We ran r²SCAN on berlinite (AlPO4) and found that its average volume per atom is 12.9 Å3/atom. In experiments on AlPO4 (P3121), the volume is 12.86 Å³/atom (diffraction).
We ran PBE on Pb8Cd2S5Te5 (Cm) (-1% uniaxial strain along [100]) and found that its average volume per atom is 31.0 Å3/atom.
We ran PBEsol on V3Al2N (P4132) and found that its average volume per atom is 11.8 Å3/atom.
When InFeCrO4 (R3m) is calculated with PBE, the average volume per atom is 12.2 Å3/atom.
When SnSi2Ge3 (Imm2) is calculated with PBEsol, the average volume per atom is 23.5 Å3/atom.
We ran PET-OMAD-S (machine-learned potential) on InBSb2 (P-4m2) (+2% biaxial strain in the (001) plane) and found that its average volume per atom is 25.7 Å3/atom.
When YAl3O6 (C2/m) is calculated with PBE, the average volume per atom is 11.7 Å3/atom.
When AlB7P8 (Pmm2) is calculated with rev-vdW-DF2, the average volume per atom is 16.9 Å3/atom.
We ran SevenNet-l3i5 (machine-learned potential) on Ta2Nb2CrN5 (C2/m) and found that its average volume per atom is 10.5 Å3/atom.
We ran SevenNet-0 (machine-learned potential) on SnSi3 (P-4m2) and found that its average volume per atom is 23.3 Å3/atom.
We ran MACE-MPA-0 (machine-learned potential) on niccolite (NiAs) (at 10 GPa) and found that its average volume per atom is 13.7 Å3/atom. Measurements on NiAs (P63/mmc) at ambient pressure find a volume of 14.07 Å³/atom (diffraction).
We ran PBE+U on Li2ScCoF7 (Imma) and found that its average volume per atom is 12.8 Å3/atom.
When CrNi3 (R-3m) (-1.2% biaxial strain in the (0001) plane) is calculated with PBE, the average volume per atom is 10.8 Å3/atom.
We ran PBE on Zr3N4 (I-43d) and found that its average volume per atom is 16.1 Å3/atom.
We ran PET-OMat-S (machine-learned potential) on EuSrVO4 (I4mm) (-1% uniaxial strain along [100]) and found that its average volume per atom is 13.5 Å3/atom.
We ran PBEsol on HgZn3S2Se2 (Pmm2) and found that its average volume per atom is 22.2 Å3/atom.